LiSc<sub>2</sub>BiO<sub>6</sub> in R3, under an applied pressure of 8 GPa | hybrid DFT (HSE06) | atomic volume 11.4 Å³/atom
GeSiO4 in I-4 | SevenNet-0 (machine-learned potential) | atomic volume 16.1 Å³/atom
Hf3PbO8 in Immm, -1% biaxial strain in the (001) plane | SevenNet-0 (machine-learned potential) | atomic volume 12.9 Å³/atom
KScTe<sub>2</sub> in P6<sub>3</sub>/mmc | hybrid DFT (HSE06) | atomic volume 32.6 Å³/atom
Fr<sub>2</sub>PdPtH<sub>4</sub> in Amm2 | DFT (PBEsol) | atomic volume 22.2 Å³/atom
TiNiSi in P4/nmm | DFT-LDA | atomic volume 12.7 Å³/atom; vs measured: TiNiSi (Pnma): volume 13.19 Å³/atom (diffraction)
SrMgCu2Zn2 in P-3m1 | optB88-vdW | atomic volume 19.5 Å³/atom
Pd<sub>7</sub>Ir in Fm-3m | TM | atomic volume 14.6 Å³/atom
Hf<sub>3</sub>TaNi<sub>2</sub> in Fmm2 | r2SCAN+rVV10 | atomic volume 16.8 Å³/atom
Pb<sub>6</sub>S<sub>5</sub> in C2/m, (001) in-plane biaxial strain of +1% | HISS | atomic volume 27.7 Å³/atom
β-brass (ZnCu) | PET-OMat-S (machine-learned potential) | atomic volume 13.0 Å³/atom; vs measured: volume 12.77 Å³/atom (diffraction)
TiWPtAl<sub>3</sub> in Amm2 | hybrid DFT (HSE06) | atomic volume 15.0 Å³/atom
Ca2MnAg3Ge4 in C222 | hybrid DFT (HSE06) | atomic volume 20.5 Å³/atom
Sn3N4 in R-3m | WC | atomic volume 13.3 Å³/atom
W<sub>3</sub>Ru in Pm-3n | PET-OMAD-S (machine-learned potential) | atomic volume 15.3 Å³/atom
TiMo<sub>7</sub> in P4/mmm, (001) in-plane biaxial strain of -1% | DFT (PBEsol) | atomic volume 15.1 Å³/atom
Sr<sub>2</sub>RhGa in R3m | DFT (r2SCAN) | atomic volume 33.0 Å³/atom
In<sub>2</sub>Ga<sub>2</sub>S<sub>5</sub>Se in C2, uniaxially strained by -3% along [100] | DFT (r2SCAN) | atomic volume 20.6 Å³/atom
Ta<sub>2</sub>O<sub>5</sub> in C2/m | rVV10 (remark: doubtful) | atomic volume 14.3 Å³/atom; vs measured: Ta2O5 (Pmmm): volume 12.73 Å³/atom (diffraction)
NaCl-type RbI | PET-OMAD-S (machine-learned potential) | atomic volume 48.5 Å³/atom; vs measured: volume 49.21 Å³/atom (diffraction)
Mg3BiI3 in Pm | HSE12s | atomic volume 41.3 Å³/atom
In<sub>2</sub>AlGaTe<sub>4</sub> in Cm | DFT (r2SCAN) | atomic volume 32.5 Å³/atom
Zr<sub>4</sub>PtZn in Cmmm | hybrid DFT (HSE06) | atomic volume 20.2 Å³/atom
zinc-blende MgTe, (001) in-plane biaxial strain of +1.6% | DFT (r2SCAN) | atomic volume 34.0 Å³/atom; vs measured: unstrained MgTe (P63mc): volume 33.00 Å³/atom (diffraction)